First-principles data

1. Ag3CuIn4 in No. 25, +0.75% biaxial strain parallel to (001): PET-OMat-S (machine-learned potential) volume 21 Å³/atom
2. 3C-SiC in F-43m, +3% biaxial strain in the (111) plane: rSCAN volume 11 Å³/atom [measured: unstrained SiC (F-43m): volume 10.35 Å³/atom (diffraction)]
3. CdBeSeTe in P3m1: HSEsol computed smallest valence-to-conduction band gap at the same k-point 1.986 eV
4. Li3Pt in No. 225: r2SCAN+SOC computed bandgap energy 0.0 eV
5. In2GaAlN4 in Pm, +2% biaxial strain in the (010) plane: GGA-PBE longest N–neighbour distance in the first coordination sphere 2.232 Å, ε_zz (z normal to the (010) plane) -1.264 %
6. TaTi3Si8 in Pmm2: GGA-PBEsol formation enthalpy -0.6 eV per atom
7. ordered CdSe0.25Te0.75 in No. 156, -1% biaxial strain parallel to (0001): PET-OMAD-S (machine-learned potential) volume 32 Å³/atom
8. Co2AlNi in P-6m2: RPBE (remark: doubtful: it includes the strain energy of another functional's geometry) formation enthalpy 0.0 eV per atom